Simulation summary

InGaAl₂O₆ (space group No. 146), neutral point defect V_{O} (4-fold site), 40-atom cell, chemical potentials of the pure elements by PBE → formation energy 4.34 eV
TiTaC₂ (space group No. 166), neutral point defect Ti_{Ta}, 28-atom cell, chemical potentials of the pure elements by r²SCAN → formation energy -0.65 eV
TiNbAl₆ (space group No. 12), neutral point defect V_{Al} (next to 8 Al, 1 Nb and 3 Ti), 24-atom cell, chemical potentials of the pure elements by r²SCAN → formation energy 2.91 eV
YGa₄AlN₆ (space group No. 8), neutral point defect V_{Ga} (site 2 of 2), 36-atom cell, chemical potentials of the pure elements by optB88-vdW (remark: doubtful: it includes the strain energy of another functional's geometry) → formation energy 6.96 eV
ordered Sn₀.₁₂₅Si₀.₃₇₅Ge₀.₅ (space group No. 38), neutral point defect Snᵢ, 32-atom cell, chemical potentials of the pure elements by PET-MAD-S 1.6 (machine-learned potential) → formation energy 4.13 eV
2H-tungsten diselenide, neutral point defect Hᵢ, selenium-rich, 24 atoms/cell by AM05 (remark: doubtful: it includes the strain energy of another functional's geometry) → formation energy 1.14 eV
La₃Si₃Sb (space group No. 187), neutral point defect Si_{Sb}, 28-atom cell, chemical potentials of the pure elements by PET-OMat-S (machine-learned potential) → formation energy -0.06 eV
ordered GaSe₀.₂₅S₀.₇₅ (space group No. 156), neutral point defect V_{Ga} (site 1 of 4), 32-atom cell, chemical potentials of the pure elements by PBE+D3(BJ) → formation energy 2.67 eV
Sr₂HfZrO₆ (space group No. 12), neutral point defect Oᵢ, 30-atom cell, chemical potentials of the pure elements by SevenNet-0 (machine-learned potential) → formation energy 0.97 eV
ordered Ti₀.₇₅Zr₀.₂₅O₂ (space group No. 25), neutral point defect V_{Zr}, 48-atom cell, chemical potentials of the pure elements by MACE-MPA-0+D3(BJ) (machine-learned potential) → formation energy 13.19 eV
KFe₂As₂ (space group No. 139), neutral point defect V_{K}, 25-atom cell, chemical potentials of the pure elements by LDA → formation energy 1.94 eV
Si₃C (space group No. 115), neutral point defect V_{Si} (next to 4 Si), carbon-rich, 32 atoms/cell by PBEsol (remark: doubtful: it includes the strain energy of another functional's geometry) → formation energy -0.63 eV
Ru4GeSi3 (space group R3), neutral Ru-on-Ge antisite, 32-atom cell, from the pure elements by rev-vdW-DF2 (remark: doubtful: it includes the strain energy of another functional's geometry) → formation energy 1.88 eV
ordered Mg₀.₅Hg₀.₅Te (space group No. 160), neutral point defect Hgᵢ, 28-atom cell, chemical potentials of the pure elements by r²SCAN → formation energy 1.24 eV
Li2LaAl (space group Fm-3m), neutral La-on-Al antisite, 32-atom cell, from the pure elements by r²SCAN (remark: doubtful: it includes the strain energy of another functional's geometry) → formation energy 2.69 eV
GeSi₂N₄ (space group No. 11), neutral point defect Ge_{Si} (site 1 of 2), 28-atom cell, chemical potentials of the pure elements by PBE → formation energy 2.56 eV
NaSnSb (space group No. 186), neutral point defect Cuᵢ, 24-atom cell, chemical potentials of the pure elements by PBE+D3(BJ) (remark: doubtful: it includes the strain energy of another functional's geometry) → formation energy 0.81 eV
TaNbVN₃ (space group No. 38), neutral vanadium-on-niobium antisite, 30-atom cell, chemical potentials of the pure elements by PET-OMat-S (machine-learned potential) → formation energy 0.00 eV
Ga8Se5S3 (space group P3m1), neutral S vacancy (site 1 of 3), 48-atom cell, from the pure elements by LDA (remark: doubtful: it includes the strain energy of another functional's geometry) → formation energy 3.55 eV
HfTiSi4 (space group Amm2), neutral Si vacancy (site 2 of 4), 30-atom cell, from the pure elements by r²SCAN (remark: doubtful: it includes the strain energy of another functional's geometry) → formation energy 0.53 eV
In4Al2As3Sb3 (space group P1), neutral Sb vacancy (next to 4 In), 24-atom cell, from the pure elements by PBE+D3(BJ) (remark: doubtful: it includes the strain energy of another functional's geometry) → formation energy 1.78 eV
K₂Sn₂O₃ (space group No. 199), neutral point defect V_{K}, 28-atom cell, chemical potentials of the pure elements by SevenNet-0 (machine-learned potential) → formation energy 1.76 eV
ordered Ge₀.₃₇₅Si₀.₆₂₅ (space group No. 160), neutral point defect V_{Ge} (site 1 of 3), silicon-rich, 32 atoms/cell by revPBE (remark: doubtful: it includes the strain energy of another functional's geometry) → formation energy 3.20 eV
ordered Ga₀.₅Al₁.₅O₃ (space group No. 146), neutral point defect V_{Al} (site 3 of 3), 70-atom cell, chemical potentials of the pure elements by r²SCAN → formation energy 13.05 eV
TaRu₃ (space group No. 221), neutral point defect Oᵢ, tantalum-rich, 32 atoms/cell by r²SCAN (remark: doubtful: it includes the strain energy of another functional's geometry) → formation energy -1.36 eV
Pd (space group Fm-3m), neutral Pd vacancy, 27-atom cell, from the pure elements by PBEsol → formation energy 1.54 eV [expt.: Pd (Fm-3m): vacancy formation energy = 1.85 eV (by positron annihilation)]
ordered Ta₀.₅Nb₀.₅Al₃ (space group No. 123), neutral point defect Nb_{Ta}, 32-atom cell, chemical potentials of the pure elements by PBE → formation energy -0.44 eV
Al₃NP₂ (space group No. 21), neutral point defect Pᵢ, 24-atom cell, chemical potentials of the pure elements by AM05 (remark: doubtful: it includes the strain energy of another functional's geometry) → formation energy 2.22 eV
SnPtS₂Te₂ (space group No. 8), neutral point defect V_{Pt}, 24-atom cell, chemical potentials of the pure elements by PET-OMat-S+D3(BJ) (machine-learned potential) → formation energy 1.90 eV
t-hafnium oxide, neutral point defect V_{O}, 24-atom supercell at -3% equibiaxial strain parallel to (001), O-rich growth conditions by optB86b-vdW (remark: doubtful: it includes the strain energy of another functional's geometry) → formation energy 6.26 eV
WZ aluminum arsenide, neutral point defect V_{As}, aluminum-rich, 36 atoms/cell by PBE (remark: doubtful: it includes the strain energy of another functional's geometry) → formation energy 2.65 eV
Ti8Si7Ge (space group C2/m), neutral Si vacancy (site 4 of 5), 32-atom cell, from the pure elements by r²SCAN (remark: doubtful: it includes the strain energy of another functional's geometry) → formation energy 1.93 eV